{"compound": "cubic Sr6ZrSe8", "space_group": "Fm-3m, #225", "method": "G0W0 with spin-orbit coupling", "theoretical band gap [eV]": 3.4}
{"compound": "BaS4O13", "space_group": "C2/c", "method": "HSE06", "theoretical band gap [eV]": 7.0}
{"compound": "orthorhombic Ba2Si5N8", "space_group": "Pmn21, #31", "method": "HSE06", "theoretical band gap [eV]": 4.1, "measured": "optical gap 4.43 eV (at an unstated temperature, by diffuse reflection, on a powder)"}
{"compound": "NiAs-type NiTe", "space_group": "P63/mmc", "method": "r2SCAN", "theoretical band gap [eV]": 0.0}
{"compound": "monoclinic BaW2O6", "space_group": "C2/m, #12", "method": "HSE06", "theoretical band gap [eV]": 2.5}
{"compound": "tetragonal Ba3PbF8", "space_group": "I4/mmm, #139", "method": "DD-r2SCANH with spin-orbit coupling", "theoretical band gap [eV]": 8.6}
{"compound": "Mg4SiS6", "space_group": "Cc", "method": "HSE06", "theoretical band gap [eV]": 3.8}
{"compound": "monoclinic Ag2MnSiSe4", "space_group": "Pc, #7", "method": "HSE06", "theoretical band gap [eV]": 2.2}
{"compound": "monoclinic Ca2ScNbO6", "space_group": "P21/c, #14", "method": "G0W0 with spin-orbit coupling", "theoretical band gap [eV]": 5.4}
{"compound": "Cu6CrO8", "space_group": "P-1", "method": "HSE06", "theoretical band gap [eV]": 1.4}
{"compound": "B2 calcium telluride", "method": "HSE06", "theoretical band gap [eV]": 0.4, "measured": "CaTe (Fm-3m): optical gap 4.1 eV"}
{"compound": "trigonal Ba3MgTaNbO9", "space_group": "P3m1, #156", "method": "HSE06", "theoretical band gap [eV]": 4.5}